Simulation summary

Crystal  Space group  Functional  Result  observed
Ca2Mo3O8  P63mc  r2SCAN+U  calculated Eg^dir 1.53 eV  -
monoclinic InNaK2Br6  P2_1/c  hybrid DFT (HSE06)  calculated Eg^dir 3.90 eV; calculated energy gap including spin-orbit interaction 3.72 eV; calculated Eg^dir (with SOC) 3.73 eV  -
orthorhombic LiCs2As  Cmcm  r2SCAN+rVV10  calculated Eg^dir 1.33 eV  -
tetragonal MgTlRbF4  I4mm  hybrid DFT (HSE06)  calculated Eg^dir 5.35 eV; calculated energy gap including spin-orbit interaction 5.07 eV; calculated Eg^dir (with SOC) 5.07 eV  -
triclinic C24H32FeN8O4  P-1  r2SCAN+rVV10  calculated Eg^dir 1.33 eV  -
RaAl(BO3)F2  P-62c  hybrid DFT (HSE06)  calculated Eg^dir 7.86 eV; calculated energy gap including spin-orbit interaction 7.70 eV; calculated Eg^dir (with SOC) 7.80 eV  -
monoclinic RhFr3O3  P2_1/m  r2SCAN+rVV10  calculated Eg^dir 1.04 eV; calculated energy gap including spin-orbit interaction 0.95 eV; calculated Eg^dir (with SOC) 1.03 eV  -
triclinic C11H12ClN3O  P-1  hybrid DFT (HSE06)  calculated Eg^dir 3.27 eV; calculated energy gap including spin-orbit interaction 3.24 eV  -
trigonal CeLi3Sb2  P-3m1  DFT (r2SCAN)  calculated Eg^dir 0.59 eV; calculated energy gap including spin-orbit interaction 0.51 eV  -
monoclinic USr2K2O6  C2/m  DFT (r2SCAN)  calculated Eg^dir 2.63 eV; calculated energy gap including spin-orbit interaction 2.29 eV  -
triclinic WInMg2O6  P1  r2SCAN+U  calculated Eg^dir 1.56 eV; calculated energy gap including spin-orbit interaction 1.42 eV  -
triclinic C7H5Cl2FN2O3  P-1  hybrid DFT (HSE06)  calculated Eg^dir 4.87 eV; calculated energy gap including spin-orbit interaction 4.87 eV  -
Hg2O2HBr  Cmmm  hybrid DFT (HSE06)  calculated Eg^dir 2.44 eV; calculated energy gap including spin-orbit interaction 2.05 eV; calculated Eg^dir (with SOC) 2.42 eV  -
monoclinic WCaSbO6  C2/c  hybrid DFT (HSE06)  calculated Eg^dir 1.64 eV  -
triclinic C24H30N6O6S2  P-1  hybrid DFT (HSE06)  calculated Eg^dir 2.85 eV; calculated energy gap including spin-orbit interaction 2.85 eV  -
rhombohedral SrPF6Cl  R3m  hybrid DFT (HSE06)  calculated Eg^dir 7.02 eV; calculated energy gap including spin-orbit interaction 6.98 eV  -
tetragonal InPS4  I-4  GW (G0W0@r2SCAN)  calculated Eg^dir 4.12 eV; QP renormalization factor Z_VBM 0.76; Z factor at the conduction band edge 0.79; calculated energy gap including spin-orbit interaction 3.95 eV; calculated Eg^dir (with SOC) 4.13 eV  band gap 3.44 eV
triclinic C12H16O7  P-1  hybrid DFT (HSE06)  calculated Eg^dir 5.15 eV; calculated energy gap including spin-orbit interaction 5.12 eV  -
rhombohedral CeIBrF  R3m  hybrid DFT (HSE06)  calculated Eg^dir 3.96 eV  -
Ba2CdCl6  P21/c  hybrid DFT (HSE06)  calculated Eg^dir 5.68 eV; calculated energy gap including spin-orbit interaction 5.67 eV  -
Cs3NaOs2O9  P63/mmc  hybrid DFT (HSE06)  calculated Eg^dir 0.91 eV  -
rhombohedral CeBa4S6  R-3c  r2SCAN+rVV10  calculated Eg^dir 1.48 eV  -
orthorhombic UTlLiSe3  Cmcm  hybrid DFT (HSE06)  calculated Eg^dir 2.17 eV  -
orthorhombic RbGe2SiP3  Pmc2_1  hybrid DFT (HSE06)  calculated Eg^dir 1.94 eV; calculated energy gap including spin-orbit interaction 1.53 eV  -